formula	symmetry	case	lab value	functional	remark	result
LaNiBi	F-43m	+3.6% shear strain between [001] and [110]	-	r2SCAN meta-GGA	without LO-TO splitting	highest phonon wavenumber at q = 0 (without LO–TO splitting) 139 cm⁻¹
La7GaO12	P1	-	-	GGA-PBEsol	-	mean Ga–neighbor distance (6 nearest neighbors) 2.161 Å
Hg6ZnS2Se5	R3m	+3.38% shear strain between [0001] and [1-100]	-	r2SCAN meta-GGA	-	lowest q = 0 optical phonon frequency ν_opt (minus sign if imaginary) 12.71 cm⁻¹
Li2CdSiSe3Te	Cm	-	-	WC	-	direction-averaged hole mass mh (harmonic mean) 0.910 mₑ
Ga3AlP2As2	Cmm2	-	-	DFT-LDA	-	mean atomic volume 21.2 Å³/atom
ordered AlP0.5As0.5	P3m1	-1.5% [0001] uniaxial strain	-	r2SCAN meta-GGA	-	strain energy per atom 2.445 meV per atom; uniaxial stress (tension positive) -2.425 GPa
B2NP	Pmc21	+1.2% biaxial strain in the (001) plane	-	r2SCAN meta-GGA	-	lattice constant a 2.919 Å; b 5.091 Å; c-axis lattice parameter 4.776 Å; crystal density 3.116 g/cm³; average distance from each atom to its closest neighbor 1.712 Å; shortest center-to-vertex distance in the P coordination polyhedron 1.913 Å
Ba2Mn3As2O2	I-4m2	-	-	GGA-PBEsol	without LO-TO splitting	highest phonon wavenumber at q = 0 (without LO–TO splitting) 410 cm⁻¹
WAs2	P6422	-	-	DFT-LDA	-	lowest q = 0 optical phonon frequency ν_opt (minus sign if imaginary) -87.36 cm⁻¹
NbIrSi	F-43m	-	NbIrSi (Pnma): volume = 14.76 Å³/atom (diffraction)	DFT-LDA	-	mean atomic volume 16.7 Å³/atom
Sc2PN	P4/mmm	under 3 GPa	-	HSE12	without LO-TO splitting	highest phonon wavenumber at q = 0 (without LO–TO splitting) 469 cm⁻¹
AgAuBr2Cl2	P-1	(001) biaxial strain, ε = -4.5%	-	rVV10	without LO-TO splitting	highest phonon wavenumber at q = 0 (without LO–TO splitting) 315 cm⁻¹